| Compound | Space group | System | Functional | Result | expt. |
|---|---|---|---|---|---|
| wurtzite GaAs | - | - | DFT (PBE) | C33 138.2 GPa; C44 32.44 GPa; νH 0.229; Vickers hardness (empirical model) 6.029 GPa; vL (polycrystal) 4.742 km s⁻¹; transverse elastic wave velocity in the polycrystal 2.811 km s⁻¹ | GaAs (F-43m): Poisson's ratio 0.24, longitudinal speed of sound 5.24 km/s, transverse speed of sound 3.35 km/s (single crystal, 300 K, piezoelectrically active shear mode); GaAs (sphalerite, F-43m): Knoop hardness 7.5 GPa (single crystal, 25 g load, varies with orientation) |
| CaMg2As2 | #164 | - | DFT (PBEsol) | C33 88.18 GPa; C44 42.14 GPa; νH 0.212; vL (polycrystal) 5.492 km s⁻¹; transverse elastic wave velocity in the polycrystal 3.319 km s⁻¹; Debye temperature from elastic constants 384.4 K | - |
| 2H-AlN | - | - | AM05 | C33 352.8 GPa; C44 112.0 GPa; νH 0.252; Vickers hardness (empirical model) 18.08 GPa; vL (polycrystal) 10.53 km s⁻¹; transverse elastic wave velocity in the polycrystal 6.066 km s⁻¹ | C33 389 GPa (wurtzite, 298 K), C44 124.6 GPa (single crystal, 300 K), Poisson's ratio 0.25 (ceramic, 298 K), Knoop hardness 1230 kgf/mm² (100 g load), longitudinal speed of sound 11.27 km/s, transverse speed of sound 6333 m/s (wurtzite) |
| ordered Ta0.5Nb0.5N | #164 | - | DFT (PBE) | C33 779.9 GPa; C44 257.9 GPa; νH 0.248; vL (polycrystal) 7.059 km s⁻¹; transverse elastic wave velocity in the polycrystal 4.087 km s⁻¹; Debye temperature from elastic constants 608.9 K | - |
| CaMg2Bi2 | P-3m1 | - | r2SCAN meta-GGA | C33 68.21 GPa; C44 26.85 GPa; νH 0.226; vL (polycrystal) 3.628 km s⁻¹; transverse elastic wave velocity in the polycrystal 2.159 km s⁻¹; Debye temperature from elastic constants 228.9 K | - |
| Li4CaCdSn2 | R-3m | - | DFT (PBEsol) | C33 75.62 GPa; C44 13.60 GPa; νH 0.265; vL (polycrystal) 3.819 km s⁻¹; transverse elastic wave velocity in the polycrystal 2.159 km s⁻¹; Debye temperature from elastic constants 265.2 K | - |
| BaSr2Nb3O9 | #164 | - | AM05 | C33 283.8 GPa; C44 116.8 GPa; νH 0.281; vL (polycrystal) 7.151 km s⁻¹; transverse elastic wave velocity in the polycrystal 3.945 km s⁻¹; Debye temperature from elastic constants 553.6 K | - |
| BaCa2PbSe | #123 | - | WC | C33 85.83 GPa; C44 8.83 GPa | - |
| wurtzite ZnTe | #186 | - | BLYP | C33 73.75 GPa; C44 14.31 GPa; νH 0.291; vL (polycrystal) 3.536 km s⁻¹; transverse elastic wave velocity in the polycrystal 1.918 km s⁻¹; Debye temperature from elastic constants 200.7 K | ZnTe (F-43m): Poisson's ratio 0.3 (isotropic average of measured elastic constants), longitudinal speed of sound 3.8 km/s (298 K), Debye temperature 220 K |
| ordered GaTe0.5Se0.5 | #164 | - | PBE+D3(BJ) | C33 34.90 GPa; C44 9.83 GPa; νH 0.243 | - |
| Cd3S2Se | #164 | - | DFT (PBEsol) | C33 121.4 GPa; C44 39.48 GPa; νH 0.307; vL (polycrystal) 4.415 km s⁻¹; transverse elastic wave velocity in the polycrystal 2.328 km s⁻¹; Debye temperature from elastic constants 283.1 K | - |
| ordered Hg0.25Zn0.75Se | #156 | - | DFT (PBE) | C33 103.0 GPa; C44 18.11 GPa; νH 0.318; vL (polycrystal) 3.700 km s⁻¹; transverse elastic wave velocity in the polycrystal 1.911 km s⁻¹; Debye temperature from elastic constants 217.0 K | - |
| Cd2ZnSeTe2 | #156 | - | r2SCAN meta-GGA | C33 82.50 GPa; C44 15.22 GPa; νH 0.333; vL (polycrystal) 3.533 km s⁻¹; transverse elastic wave velocity in the polycrystal 1.770 km s⁻¹; Debye temperature from elastic constants 188.9 K | - |
| Mg3SeTe2 | I-4m2 | - | DFT (PBEsol) | C33 46.73 GPa; C44 17.45 GPa; νH 0.357; vL (polycrystal) 3.913 km s⁻¹; transverse elastic wave velocity in the polycrystal 1.843 km s⁻¹; Debye temperature from elastic constants 197.0 K | - |
| Li3NbO8 | #121 | - | DFT (PBEsol) | C33 70.75 GPa; C44 16.43 GPa; νH 0.275; vL (polycrystal) 5.459 km s⁻¹; transverse elastic wave velocity in the polycrystal 3.039 km s⁻¹; Debye temperature from elastic constants 460.7 K | - |
| LuAlN2 | #123 | at the lattice parameters of ScAlN2 | DFT (PBE) | C33 580.8 GPa; C44 189.5 GPa | - |